## Rh2O3(II)-type alumina, Zn-on-Al substitution, 1 in 16
r2SCAN results
lattice parameter a: 7.064 Å
b lattice parameter: 4.813 Å
c-axis length: 4.949 Å
⟨d⟩ from the doped site to its 6 NNs: 2.042 Å
volumetric strain based on volume per atom: 1.186 %

## Al2In3P5 [C2/m], Si-on-Al substitution, 1 in 6
PET-OMAD-S (machine-learned potential) results
ΔE_sub: 0.49 eV

## H2CuSeO5 [P-1], neutral vacant O site (site 5 of 5), 36-atom cell, from the pure elements
SevenNet-0 (machine-learned potential) results
formation energy E_f: 0.65 eV

## YTeBr [Pmmn]
MACE-MPA-0+D3(BJ) (machine-learned potential) results
min. optical phonon freq. at Γ (imag. as negative): 47.11 cm-1

## SnNbK2O6 [Fm-3m], neutral Nb-on-Sn antisite, 40-atom cell, from the pure elements
WC results
remark: doubtful: it includes the strain energy of another functional's geometry
formation energy E_f: -6.06 eV

## V2ZrCaO8(100) surface [I-4m2], 3.5 Å film
r2SCAN+D3(BJ)-ATM results
electron affinity: 4.27 eV

## Au5Pt5Ba2 [Pmmm]
r2SCAN results
lattice parameter a: 4.478 Å
b lattice parameter: 5.620 Å
c-axis length: 9.826 Å

## Al3In4Sb7 [Imm2], neutral vacant In site (site 2 of 2), 28-atom cell, from the pure elements
PBEsol results
remark: doubtful
formation energy E_f: 2.27 eV

## Ag3Pt(11-20) surface [R-3m], 5.6 Å film
r2SCAN results
E_vac − E_F: 4.24 eV

## YAsTe [Pnma]
LDA results
calculated HOMO-LUMO gap: 0.000 eV

## CoSc [Pm-3m]
r2SCAN+rVV10 results
average volume per atom: 15.3 Å³/atom
experiment: volume 15.55 Å³/atom (diffraction)

## L12 titanium trialuminide(111) surface [Pm-3m], 9.1 Å film
PBEsol results
specific surface energy: 1.15 J/m²

## BaZn2AlGe [I4mm], neutral Ge vacancy, 25-atom cell, from the pure elements
HSE06 results
remark: doubtful: it includes the strain energy of another functional's geometry
formation energy E_f: 1.90 eV

## Ga8Ag3Y3 [C2/m], Ca-on-Y substitution (17-fold site), 1 in 6
PET-MAD-S 1.6 (machine-learned potential) results
ΔE_sub: 0.39 eV

## SrCa3Cu4 [P3m1], Ta substituting for Ca (site 3 of 3), 1 in 12
MS0 results
remark: doubtful: it includes the strain energy of another functional's geometry
ΔE_sub: 2.90 eV

## BaLaMnNbO6 [P1]
r2SCAN+rVV10 results
remark: not the ground state
maximum spin magnetic moment on a single atom: 4.281 Bohr magnetons